[hybrid DFT (HSE06)] AlBP₂ in #156, -1% uniaxial deformation along [112̄0]: calculated smallest valence-to-conduction band gap at the same k-point = 2.089 eV
[hybrid DFT (HSE06)] Cd₂Mg₅Te₇ in #160: calculated smallest valence-to-conduction band gap at the same k-point = 2.521 eV
[HSE12s+SOC] Mg₄S₂SeTe in #8: calculated smallest valence-to-conduction band gap at the same k-point = 1.738 eV
[hybrid DFT (HSE06)] ScTl2InCl6 in R3: calculated smallest valence-to-conduction band gap at the same k-point = 3.746 eV
[hybrid DFT (HSE06)] MgCdZn2O4 in I-42m: calculated smallest valence-to-conduction band gap at the same k-point = 2.460 eV
[hybrid DFT (HSE06)] ZnAlBO₄ in #82, under biaxial strain of -0.8% in the (001) plane: calculated smallest valence-to-conduction band gap at the same k-point = 6.418 eV
[DD-r²SCANH+SOC] K₂YO₆Cl in #225: calculated smallest valence-to-conduction band gap at the same k-point = 4.032 eV
[hybrid DFT (HSE06)] 2H-aluminium phosphide: calculated smallest valence-to-conduction band gap at the same k-point = 3.230 eV; vs expt.: AlP (zincblende, F-43m): smallest direct gap 3.62 eV (298 K)
[hybrid DFT (HSE06)] Ca₃Cd₂Cu₂As₄ in #164, keeping the Ca₃Mg₂Cu₂As₄ lattice: calculated smallest valence-to-conduction band gap at the same k-point = 0.981 eV
[DD-RSH-CAM] Al₂GaAs₃ in #146, keeping the Al₂GaP₃ lattice: calculated smallest valence-to-conduction band gap at the same k-point = 2.465 eV
[mBJ] strontium metaniobate (SrNb₂O₆) in #12: calculated smallest valence-to-conduction band gap at the same k-point = 4.547 eV; vs expt.: SrNb2O6 (P21/c): band gap 4.18 eV (powder, UV-vis diffuse reflectance absorption edge)
[hybrid DFT (HSE06)] ZnGaAlS₂O₂ in #5, (001) in-plane biaxial strain of +2%, no out-of-plane cell relaxation: calculated smallest valence-to-conduction band gap at the same k-point = 2.752 eV, E_strained − E_unstrained = 7.493 meV per atom, average in-plane stress (tensile positive) = 3.415 GPa
[GW (G0W0@PBEsol)] SiGe2S6 in Fdd2: calculated smallest valence-to-conduction band gap at the same k-point = 3.937 eV
[hybrid DFT (HSE06)] corundum-type gallium(III) oxide, under biaxial strain of -2.4% in the (101̄0) plane: calculated smallest valence-to-conduction band gap at the same k-point = 5.061 eV; vs expt.: unstrained Ga2O3 (α (corundum), R-3c): smallest direct gap 5.3 eV
[hybrid DFT (HSE06)] SnHf₂SiO₈ in #65, keeping the SnGe₂SiO₈ lattice: calculated smallest valence-to-conduction band gap at the same k-point = 4.181 eV
[hybrid DFT (HSE06)] La₄Lu₂O₉ in #156: calculated smallest valence-to-conduction band gap at the same k-point = 5.447 eV
[sX-LDA] Sr₃CaO₄ in #221: calculated smallest valence-to-conduction band gap at the same k-point = 4.574 eV
[mTASK] Sc₂InAl₂N₅ in #12, under biaxial strain of -1% in the (001) plane: calculated smallest valence-to-conduction band gap at the same k-point = 3.097 eV
[vdW-DF-cx] K₄TeSe in #123, keeping the Rb₄TeSe lattice: calculated smallest valence-to-conduction band gap at the same k-point = 1.947 eV
[DFT (LDA)] Zn₃Mg₂STe₄ in #160: calculated smallest valence-to-conduction band gap at the same k-point = 0.318 eV
[hybrid DFT (HSE06)] rubidium dichloroiodide (RbICl₂) in #194: calculated smallest valence-to-conduction band gap at the same k-point = 3.435 eV
[hybrid DFT (HSE06)] SrCaS₂ in #166: calculated smallest valence-to-conduction band gap at the same k-point = 4.126 eV
[hybrid DFT (HSE06)] ZnGeO3 in Amm2: calculated smallest valence-to-conduction band gap at the same k-point = 3.293 eV
[GW (G0W0@HSE06)] Rb₄Sr₄AsPBi₂ in #107: calculated smallest valence-to-conduction band gap at the same k-point = 1.402 eV